Simulation summary

compound & space group & system & functional & remark & result & observed \\
\hline
Bi2Sb2S2Te3Se & Cm, no. 8 & - & HSE06+D3(BJ) & - & electron effective mass 0.18 m_e & - \\
Li3ReO4 & I-42m & at 5 GPa & DFT-PBEsol & - & calculated band-gap energy 0.58 eV & - \\
Al2In2AsSb3 & P-4m2, no. 115 & - & DFT-PBEsol & without LO-TO splitting & highest Γ-point phonon frequency 326 1/cm & - \\
TiK3NaS4 & P-43m, no. 215 & - & PET-MAD-S 1.6 (machine-learned potential) & - & ΔEf -1.27 eV atom⁻¹ & - \\
VW & Fd-3m, no. 227 & - & DFT (LDA) & - & calculated band-gap energy 0.00 eV & - \\
1T-silicon ditelluride & - & uniaxial ε_[11-20] = +2%, ε⊥ = 0 & DFT (LDA) & doubtful & D(E) averaged from about 0.2 eV below to about 0.2 eV above EF 0.494 states/eV per atom & - \\
IrRuMoO6 & P3m1, no. 156 & - & revTPSS & doubtful: it includes the strain energy of another functional's geometry & ΔEf -0.95 eV atom⁻¹ & - \\
FeInB2O6 & R-3, no. 148 & - & MACE-MPA-0 (machine-learned potential) & not the ground state & average volume per atom 10.0 Å3/atom & - \\
GaPd2La & R-3m, no. 166 & - & PBEsol+DMFT & - & max. long-lived d moment (PM state) 0.019 μ_B; largest instantaneous d-electron local moment 0.728 μ_B; quasiparticle mass enhancement factor m*/mb 1.009 & - \\
Ag2CuGeS4 & I-4 & - & AM05 & - & D(E) averaged from about 0.2 eV below to about 0.2 eV above EF 0.726 states/eV per atom & - \\
VMoSi2 & P2/m, no. 10 & cell parameters taken from TiVSi2 & LAK & - & D(E) averaged from about 0.2 eV below to about 0.2 eV above EF 0.654 states/eV per atom; mean Fermi speed 5.600 10⁵ m/s & - \\
InAgCa2Te4 & I-42m, no. 121 & - & DD-r²SCANH & - & calculated Eg (direct) 2.555 eV & - \\
Al4CuSi & I4_1/amd, no. 141 & - & LAK & - & D(E) averaged from about 0.4 eV below to about 0.4 eV above EF 0.278 states/eV per atom & - \\
Ni2CuGa & P4/mmm & on the lattice of Pt2CuGa & DFT-PBEsol & without LO-TO splitting & highest Γ-point phonon frequency 162 1/cm & - \\
RuTi3 & Immm, no. 71 & - & DFT-PBEsol & without LO-TO splitting & highest Γ-point phonon frequency 290 1/cm & - \\
KLiSe & P-6m2 & - & DFT-r2SCAN & - & average volume per atom 25.9 Å3/atom & KLiSe (P4/nmm): volume = 24.62 Å³/atom (diffraction) \\